DFT results

Q: What does HSE06 give for ScPdNiGa (No. 186) (remark: doubtful: it includes the strain energy of another functional's geometry)?
A: The formation energy is -0.79 eV/atom.

Task: estimate the PBEsol result for Ba6MoWO12 (No. 148) (biaxial ε∥ = +2%, (10-10) plane).
Answer: energy relative to the unstrained cell 5.007 meV/atom and mean in-plane stress, positive in tension 2.364 GPa

Task: estimate the PBEsol result for V6WFe (No. 123).
Answer: density of states within about 0.2 eV of the Fermi level 0.995 states/eV per atom

Q: What does PBEsol give for Cs2RbVOF5 (No. 107)?
A: The electron effective mass is 3.68 m_e.

Q: What does r2SCAN give for La6CoSn2 (No. 189)?
A: The volume is 30.8 Å³/atom.

Q: What does PBEsol give for Sc3YN2 (No. 194) (pressure: 8 GPa)?
A: The volume is 15.2 Å³/atom.

Q: What does MACE-MPA-0 (machine-learned potential) give for Co4FePtNi12 (No. 2) (-2% uniaxial deformation along [100])?
A: The volume is 11.2 Å³/atom.

Task: estimate the OFR2 result for As2SeTe2 (No. 166) (using the Sc2SeTe2 cell parameters).
Answer: calculated smallest direct gap 0.587 eV

Q: What does r2SCAN give for TaRuNi4 (No. 216)?
A: The bulk modulus is 253 GPa.

Q: What does r2SCAN give for MgMoO4 (No. 88)?
A: The formation energy is -2.47 eV/atom.
Experiment gives MgMoO4 (C2/m) a formation enthalpy of -1400.1 kJ/mol (298 K).

Q: What does vdW-DF-C09 give for Y2SeH4 (R-3m)?
A: The calculated smallest direct gap is 1.176 eV.

Task: estimate the MACE-MPA-0 (machine-learned potential) result for Cu3P2 (No. 137).
Answer: volume 15.9 Å³/atom

Task: estimate the PBEsol result for hexagonal Mn5Ge3 (P63/mcm) (+1.2% biaxial strain in the (0001) plane).
Answer: lattice constant a 7.107 Å, lattice constant c 4.865 Å, density 7.687 g/cm³, mean distance to the nearest neighbour 2.441 Å, shortest distance from Mn to its first shell of neighbours 2.433 Å and longest distance from Mn to its first shell of neighbours 3.022 Å
When unstrained Mn5Ge3 (D8_8 type, P63/mcm) is measured, a = 7.206, c = 5.04 Å (298 K, powder XRD).

Task: estimate the HSE06+D3(BJ) result for Bi4Te3S3 (Cm) (remark: doubtful: it includes the strain energy of another functional's geometry).
Answer: formation energy -0.29 eV/atom

Q: What does optB88-vdW+U give for Eu2HgSeTe2 (No. 139)?
A: The magnetic moment is 2.29 μB/atom.

Q: What does PET-MAD-S 1.6 (machine-learned potential) give for HfMoN2 (No. 187) (biaxial ε∥ = -0.75%, (10-10) plane)?
A: The volume is 10.9 Å³/atom.

Task: estimate the evGW@r²SCAN result for C10H12N2 (No. 9) (pressure: 2 GPa).
Answer: calculated band gap 5.24 eV

Task: estimate the LDA result for an ultrathin sheet of CdI2.
Answer: electron effective mass 0.43 m_e

Q: What does HSE06 give for SrV2O6 (No. 162)?
A: The volume is 12.7 Å³/atom.
In experiments on SrV2O6 (Pnma), the volume is 12.49 Å³/atom (diffraction).

Task: estimate the rVV10 result for C2H3P5O2 (No. 19).
Answer: bulk modulus 11 GPa

Q: What does r2SCAN give for Nb4Ga3 (No. 191)?
A: The bulk modulus is 171 GPa.

Q: What does r2SCAN give for delta-AuSn?
A: The calculated band gap is 0.00 eV.
In the lab, it shows a band gap of 0 eV (B8_1, a metal, no gap).

Task: estimate the HSE06 result for Zn2Ga3AlIn2 (No. 71).
Answer: density of states within about 0.2 eV of the Fermi level 0.282 states/eV per atom

Task: estimate the r2SCAN result for ZrTiPd2Si2 (No. 160) (biaxial ε∥ = +0.8%, (11-20) plane).
Answer: volume 17.9 Å³/atom